## tetragonal W-Mo compound WMo (P4/mmm, #123)
PBE+rVV10L results
remark: doubtful: it includes the strain energy of another functional's geometry
formation enthalpy: 0.0 eV/atom

## tetragonal hafnium zirconium nitride HfZrN2 (P4mm, #99)
PW91 results
calculated band gap: 0.0 eV

## tetragonal barium zirconium hafnium oxide Ba3ZrHf2O9 (P4/mmm, #123), +1% biaxial strain in the (001) plane, other dimensions held
GGA-PBEsol results
⟨dNN⟩: 2.260 Å
minimum distance from O to its nearest neighbors: 2.068 Å
longest O–X distance (X = first-shell neighbor): 2.100 Å

## hexagonal hafnium nitride (P6_3/mmc, #194), started as P63/mmc
r²SCAN results
density of electronic states g(E) within roughly 0.2 eV on either side of the Fermi level: 0.252 states/eV per atom

## rock-salt ScSb (Fm-3m)
GGA-PBE results
V/N: 26 Å³/atom
measured: volume = 24.87 Å³/atom (diffraction)

## Sb2OTe2, sheet, -0.75% biaxial strain in its plane
GGA-PBE results
EA: 3.7 eV

## SrCaTi2O6 (I-42m), -0.5% uniaxial strain along [110]
GGA-PBE results
calculated band gap: 2.2 eV

## rhombohedral PbSiAs2 (R3m, #160)
GGA-PBEsol results
V/N: 27 Å³/atom

## orthorhombic ScB3P4 (Amm2, #38)
r²SCAN results
remark: doubtful: it includes the strain energy of another functional's geometry
formation enthalpy: 0.2 eV/atom

## MgZnO2 (P3m1), +1.5% biaxial strain in the (0001) plane
LDA results
V/N: 12 Å³/atom

## rhombohedral thallium arsenic selenide (R3m, #160), +2.25% shear strain between [1-100] and [11-20]
GGA-PBEsol results
calculated minimum direct band gap: 0.437 eV
measured: unstrained Tl3AsSe3 (R3m): band gap = 1.3 eV

## L12 La3In
r²SCAN results
V/N: 33 Å³/atom
measured: volume = 32.88 Å³/atom (diffraction)

## rocksalt barium selenide (Fm-3m, #225), at 0.5 GPa
r²SCAN+D3(BJ) results
V/N: 36 Å³/atom
measured: BaSe (Fm-3m) at ambient pressure: volume = 35.94 Å³/atom (diffraction)

## half-Heusler TaFeSb, -1.5% uniaxial strain along [110]
GW (G₀W₀@PBE) results
calculated minimum direct band gap: 0.984 eV

## tetragonal thorium digermanide (I4_1/amd, #141), -2.25% biaxial strain in the (001) plane
r²SCAN results
(001) out-of-plane strain: 2.808 %

## γ-silicon nitride (Fd-3m, #227)
HSE03 results
calculated band gap: 4.4 eV
measured: band gap = 4.85 eV (powder, soft X-ray emission and absorption)

## trigonal Sn3S5Se (P3m1, #156), -2.25% biaxial strain in the (0001) plane
LDA results
calculated minimum direct band gap: 1.161 eV

## trigonal Nb3TiC3Si (P3m1, #156)
GGA-PBE results
theoretical density: 6.559 g/cm3
⟨dNN⟩: 2.250 Å
unit-cell edge length a: 3.145 Å
c: 23.10 Å
average first-shell bond length around the Ti site: 2.183 Å

## tetragonal indium aluminum phosphide In2AlP3 (I-4m2, #119)
GGA-PBEsol results
compression modulus: 72 GPa

## monoclinic tantalum pentoxide (Cm, #8), +4.5% uniaxial strain along [001]
HSE06@PBE results
calculated minimum direct band gap: 4.916 eV
measured: unstrained Ta2O5 (Amm2): band gap = 4.0 eV (powder, diffuse reflectance)

## orthorhombic lead zirconate (Amm2, #38), +3% biaxial strain in the (001) plane
MACE-MPA-0 (machine-learned potential) results
ΔE vs. the undeformed cell: 20.10 meV/atom
mean biaxial stress (tension positive): 6.857 GPa

## SnTiS2Se2, sheet, on the lattice of SnGeS2Se2
r²SCAN results
calculated band gap: 0.0 eV

## LaYAl2O6 (I-42m), -0.5% biaxial strain in the (001) plane
AM05 results
remark: doubtful
hole effective mass mh* harmonically averaged over directions: 1.060 m_0

## rhombohedral magnesium manganese oxide MgMn4O8 (R-3m, #166), no spin
GGA-PBEsol results
remark: doubtful
density of electronic states g(E) within roughly 0.4 eV on either side of the Fermi level: 1.231 states/eV per atom